Calculated properties

| Formula | Symmetry | System | Functional | Result | observed |
|---|---|---|---|---|---|
| Ag2GeSSe2 | Cmc21 | silicon incorporated on the germanium sublattice, substituted fraction x = 1/6 | r2SCAN | lattice constant a 12.25 Å; cell length b 7.228 Å; lattice constant c 6.567 Å; average nearest-neighbor distance at the 4-coordinate dopant site 2.231 Å; atomic volume change ΔΩ/Ω0 -0.762 % | - |
| CaAu4Al8Si | P4mm | - | r2SCAN | lattice constant a 4.232 Å; lattice constant c 14.49 Å | - |
| ordered ZrIn0.5Al0.5 | I-4m2 | vanadium incorporated on the zirconium sublattice (site 1 of 2), substituted fraction x = 1/18 | r2SCAN | lattice constant a 4.148 Å; lattice constant c 9.667 Å; average nearest-neighbor distance at the 12-coordinate dopant site 3.048 Å; atomic volume change ΔΩ/Ω0 -1.440 % | - |
| orthorhombic SrCuO2 | - | selenium incorporated on the copper sublattice, substituted fraction x = 1/8 | r2SCAN | lattice constant a 3.606 Å; cell length b 16.23 Å; lattice constant c 3.955 Å; average nearest-neighbor distance at the 4-coordinate dopant site 2.053 Å; atomic volume change ΔΩ/Ω0 1.538 % | - |
| MgCd3Te4 | Amm2 | Bi substituting for Cd (site 1 of 2), 8.33% Bi | r2SCAN | lattice constant a 4.634 Å; cell length b 9.227 Å; lattice constant c 13.31 Å; average nearest-neighbor distance at the 4-coordinate dopant site 3.128 Å; atomic volume change ΔΩ/Ω0 1.967 % | - |
| BaInP | P4/nmm | - | r2SCAN | lattice constant a 4.595 Å; lattice constant c 9.491 Å | - |
| Cu2SiTe4 | I-42m | - | r2SCAN | lattice constant a 5.927 Å; lattice constant c 11.04 Å | - |
| Ti3Sn | Pm-3m | - | r2SCAN | lattice constant a 4.154 Å | - |
| ordered Cd0.25Zn0.75O | Pmm2 | - | r2SCAN | lattice constant a 3.299 Å; cell length b 6.680 Å; lattice constant c 4.673 Å | - |
| InSbO3 | - | germanium incorporated on the indium sublattice in a sheet, substituted fraction x = 1/6 | PBEsol | lattice constant a 5.360 Å; thickness excluding van der Waals radii 4.188 Å; average nearest-neighbor distance at the 6-coordinate dopant site 2.066 Å; relative change in area per atom -1.395 % | - |
| AuCoO2 | P63/mmc | - | r2SCAN | lattice constant a 2.883 Å; lattice constant c 12.17 Å | - |
| ZnAlPS | - | (11-20) surface slab, thickness t ≈ 13 Å (ordered-cell indices) | PBEsol | lattice constant a 6.613 Å; cell length b 6.641 Å; mean nearest-neighbour distance 2.301 Å; thickness excluding van der Waals radii 12.02 Å | - |
| Mn3Si | P4/mmm | germanium incorporated on the silicon sublattice, substituted fraction x = 1/8 | PBEsol | lattice constant a 3.951 Å; lattice constant c 2.758 Å; average nearest-neighbor distance at the 8-coordinate dopant site 2.433 Å; atomic volume change ΔΩ/Ω0 1.032 % | - |
| Cs2Cu2CrTe4 | C2/m | - | r2SCAN | lattice constant a 15.81 Å; cell length b 4.149 Å; lattice constant c 8.835 Å; ρ 5.769 g/cm3; mean nearest-neighbour distance 2.907 Å; β angle of the conventional unit cell 108.4 degrees | - |
| HfTi2V2N5 | I4/mmm | - | r2SCAN | lattice constant a 3.010 Å; lattice constant c 21.39 Å; ρ 7.643 g/cm3; mean nearest-neighbour distance 2.058 Å; minimum distance between any two atoms 2.032 Å | - |
| α-WO3 | P4/nmm | - | r2SCAN | lattice constant a 5.327 Å; lattice constant c 3.949 Å | a = 5.303, c = 3.935 Å (diffraction) |
| WPO5 | C2/c | sulfur incorporated on the phosphorus sublattice, substituted fraction x = 1/4 | r2SCAN | lattice constant a 7.029 Å; cell length b 7.984 Å; lattice constant c 7.263 Å; average nearest-neighbor distance at the 4-coordinate dopant site 1.479 Å; atomic volume change ΔΩ/Ω0 0.665 % | - |
| ZnInSiN3 | Cc | - | PBEsol | lattice constant a 9.721 Å; cell length b 5.626 Å; lattice constant c 5.177 Å; ρ 5.872 g/cm3; mean nearest-neighbour distance 1.848 Å; β angle of the conventional unit cell 90.07 degrees | - |
| TiAu2 | I4/mmm | cadmium incorporated on the gold sublattice, substituted fraction x = 1/18 | r2SCAN | lattice constant a 3.439 Å; lattice constant c 8.620 Å; average nearest-neighbor distance at the 10-coordinate dopant site 2.862 Å; atomic volume change ΔΩ/Ω0 0.730 % | - |
| TiSi3C4 | P3m1 | - | r2SCAN | lattice constant a 3.127 Å; lattice constant c 20.77 Å | - |
| huanzalaite (MgWO4) | - | vanadium incorporated on the magnesium sublattice, substituted fraction x = 1/4 | r2SCAN | lattice constant a 4.673 Å; cell length b 5.687 Å; lattice constant c 4.954 Å; average nearest-neighbor distance at the 6-coordinate dopant site 2.070 Å; atomic volume change ΔΩ/Ω0 0.254 % | - |
| MgZn7S7Te | P1 | - | r2SCAN | lattice constant a 3.903 Å; cell length b 7.487 Å; lattice constant c 12.11 Å | - |
| ZrSiO4 | I41/amd | - | HSE06 | lattice constant a 6.616 Å; lattice constant c 5.973 Å | a = 6.604, c = 5.98 Å (zircon, natural) |
| C15 ScIr2 | - | magnesium incorporated on the scandium sublattice, substituted fraction x = 1/8 | r2SCAN | lattice constant a 7.368 Å; average nearest-neighbor distance at the 16-coordinate dopant site 3.084 Å; atomic volume change ΔΩ/Ω0 -0.188 % | - |
| stannite Cu2HgSnSe4 | I-42m | - | r2SCAN | lattice constant a 5.866 Å; lattice constant c 11.48 Å | a = 5.825 Å (tetragonal) |
| HgWO4 | C2/c | gallium incorporated on the mercury sublattice, substituted fraction x = 1/4 | r2SCAN | lattice constant a 11.45 Å; cell length b 5.976 Å; lattice constant c 5.094 Å; average nearest-neighbor distance at the 2-coordinate dopant site 1.923 Å; atomic volume change ΔΩ/Ω0 -4.672 % | - |
| Mg2Ir5AlB2 | P4/mbm | - | r2SCAN | lattice constant a 9.384 Å; lattice constant c 2.922 Å | - |
| B6P5Sb | Cm | germanium incorporated on the phosphorus sublattice (site 4 of 5), substituted fraction x = 1/10 | r2SCAN | lattice constant a 17.25 Å; cell length b 3.288 Å; lattice constant c 5.752 Å; average nearest-neighbor distance at the 4-coordinate dopant site 2.057 Å; atomic volume change ΔΩ/Ω0 1.295 % | - |
| Pd2In3 | P-3m1 | - | r2SCAN | lattice constant a 4.548 Å; lattice constant c 5.573 Å | a = 4.535, c = 5.512 Å (D5_13) |
| ordered InAs0.4Sb0.6 | C2/m | - | PBEsol | lattice constant a 7.092 Å; cell length b 4.094 Å; lattice constant c 17.71 Å | - |
| HgZn2S3 | P21 | Bi substituting for Hg, 1 in 4 | r2SCAN | lattice constant a 3.879 Å; cell length b 6.372 Å; lattice constant c 10.81 Å; average nearest-neighbor distance at the 4-coordinate dopant site 2.741 Å; atomic volume change ΔΩ/Ω0 2.292 % | - |
| PdSO4 | C2/c | - | PBEsol | lattice constant a 7.285 Å; cell length b 6.415 Å; lattice constant c 7.584 Å | a = 7.84, b = 5.18, c = 7.91 Å (on the paper's own axes) |